Cu2 O4 Si1 Zn1 in C2/m, #12
functional: PBE0
remark: without LO-TO splitting
highest zone-center phonon: 794 cm-1

TiCu2Al in Fm-3m
functional: EAM (force field)
remark: without LO-TO splitting
highest zone-center phonon: 244 cm-1

silicon(IV) oxide in Cc, #9, +0.8% biaxial strain in the (010) plane
functional: PBEsol
remark: without LO-TO splitting
highest zone-center phonon: 1224 cm-1
observed: unstrained SiO2 (P42/mnm): highest zone-centre phonon = 966.2 cm⁻¹ (Raman)

Ba1 O6 Rh1 Sb1 in P312, #149
functional: SevenNet-0+D3(BJ) (machine-learned potential)
remark: without LO-TO splitting
highest zone-center phonon: 588 cm-1

Cd3 S1 Te3 Zn1 in Pmm2, #25, +1% uniaxial strain along [001]
functional: Stillinger-Weber (force field)
remark: without LO-TO splitting
highest zone-center phonon: 391 cm-1

Ti2Au in I4/mmm
functional: PBEsol
remark: without LO-TO splitting
highest zone-center phonon: 308 cm-1

Li2Ga intermetallic in Cmcm, #63, +1% uniaxial strain along [010]
functional: PBEsol
remark: without LO-TO splitting
highest zone-center phonon: 420 cm-1

rubidium cesium hydride (Rb4CsH5) in R-3m, #166
functional: optB88-vdW
remark: without LO-TO splitting
highest zone-center phonon: 737 cm-1